Simulation summary

tin magnesium oxide Sn3MgO4 in Amm2, +4.5% shear, axes [010] and [100] by r2SCAN+rVV10 → calculated smallest direct gap 2.467 eV
Ta2V3C2N3 in P-6m2 by MACE-MPA-0 (machine-learned potential) → elastic constant C44 52.15 GPa, Poisson's ratio (Hill average) 0.343, longitudinal speed of sound in a polycrystal 6.394 km/s, transverse speed of sound in a polycrystal 3.127 km/s, elastic Debye temperature 485.6 K
vanadium manganese gallium carbide VMn3Ga2C2 in P3m1 by PET-OMat-S (machine-learned potential) → lowest optical phonon at the zone centre (negative if imaginary) 90.27 cm⁻¹
Ir-Sn-Pb compound Ir4Sn3Pb5 in P-43m by optB86b-vdW → volume 23.5 Å³/atom
PbGe2Te3 in Cm, under biaxial strain of -1% in the (001) plane by SevenNet-0 (machine-learned potential) → volume 30.8 Å³/atom
NbAs in I41md by GGA-PBEsol → elastic constant C44 94.83 GPa, Poisson's ratio (Hill average) 0.269, longitudinal speed of sound in a polycrystal 6.154 km/s, transverse speed of sound in a polycrystal 3.461 km/s, elastic Debye temperature 444.7 K; vs lab value: Debye temperature 450 K (Weyl semimetal phase, single crystal, calorimetric, thermal relaxation calorimetry)
Al7NP3As3 in R3m by HSE (remark: doubtful: it includes the strain energy of another functional's geometry) → energy of formation -0.61 eV/atom
potassium lutetium oxide KLuO2 in R-3m by r²SCAN → static permittivity 13.3
Ga3AlPAs3 in P3m1, under biaxial strain of -1% in the (0001) plane by GFN1-xTB (tight binding) → energy relative to the unstrained cell 1.883 meV/atom, mean in-plane stress, positive in tension -1.394 GPa
Cu2CdTiS2Se2 in Fmm2 by HSE → calculated band gap 1.56 eV
BaSrMn2Sn2Sb2 in Amm2 by GGA-PBEsol → volume 26.7 Å³/atom
Ag2Se in Cmcm, on the lattice of Ag2S by GW (G₀W₀@r2SCAN) → calculated band gap 1.37 eV; vs lab value: unstrained Ag2Se (β): band gap 0.07 eV
cesium hexafluorotantalate in Fm-3m by HSE → calculated smallest direct gap 8.719 eV, shear modulus (Hill average) 3.66 GPa, Young's modulus (Hill average) 9.88 GPa, elastic constant C11 28.25 GPa, elastic constant C12 2.39 GPa, elastic constant C44 0.98 GPa
lead dioxide in I4/m by r2SCAN+rVV10 → volume 17.4 Å³/atom; vs lab value: PbO2 (P42/mnm): volume 13.87 Å³/atom (diffraction)
vanadium aluminum carbide in R3m by LDA → resistivity times mean free path, ρλ (in the basal plane) 8.832 10⁻¹⁶ Ω m², resistivity times mean free path, ρλ (along c) 33.84 10⁻¹⁶ Ω m²
calcium magnesium selenide CaMg3Se4 in Cm by LDA → volume 27.8 Å³/atom